Q: What does OFR2 give for HfCu2Zn in P4/mmm?
A: The mean atomic volume is 14.7 Å^3/atom.

Task: estimate the PBEsol result for NbHf2SiC4 in P3m1.
Answer: lowest optical phonon frequency at Γ (imaginary shown as negative) 49.77 1/cm

Task: estimate the PBEsol result for N$_{5}$VW$_{4}$ in P-6m2.
Answer: elastic tensor component C$_{33}$ 776.5 GPa, elastic tensor component C$_{44}$ 148.9 GPa, Poisson's ratio (Voigt–Reuss–Hill average) 0.287, polycrystalline longitudinal sound velocity 6.691 km/s, v$_{t}$ (polycrystal) 3.654 km/s and Debye temperature (elastic) 568.0 K

Q: What does TM give for B3As2Sb in Imm2?
A: The mean atomic volume is 14.8 Å^3/atom.

Q: What does PBEsol give for Ba$_{2}$GaPd$_{3}$ in Pmm2?
A: The mean atomic volume is 25.3 Å^3/atom.

Task: estimate the WC result for MgSe$_{2}$TeZn$_{2}$ in Cm.
Answer: theoretical E$_{g}$ 1.47 eV

Q: What does r2SCAN give for Cs$_{2}$O$_{3}$Pb$_{2}$ in R-3m (remark: without LO-TO splitting)?
A: The highest phonon wavenumber at q = 0 (without LO–TO splitting) is 624 1/cm.

Task: estimate the r2SCAN result for Be$_{2}$MgN$_{2}$ in P-3m1.
Answer: mean atomic volume 7.6 Å^3/atom
As measured, it has a volume of 7.70 Å³/atom (diffraction).